Benchmark for CeWO4Cl (Pc)

### Volume
| source | value | notes |
|---|---|---|
| DFT-PBEsol | 15.25 Å³/atom | calculated |
| r²SCAN+rVV10 | 15.56 Å³/atom | calculated |
| r²SCAN+D3 | 15.65 Å³/atom | calculated |
| HSEsol | 15.42 Å³/atom | calculated |
| PBE0 | 15.95 Å³/atom | calculated |
| DFT-PBE | 16.21 Å³/atom | calculated |
| PBE+D3 | 15.64 Å³/atom | calculated |
| BLYP | 17.07 Å³/atom | calculated |
| DFT (LDA) | 14.67 Å³/atom | calculated |
| RPBE | 17.35 Å³/atom | calculated |
| DFT-HSE06 | 15.96 Å³/atom | calculated |
| r²SCAN+D4 | 15.67 Å³/atom | calculated |
| r²SCAN+U | 15.9 Å³/atom | calculated |
| DFT-r2SCAN | 15.79 Å³/atom | calculated |
| lab | 15.78 Å³/atom | 298 K, diffraction |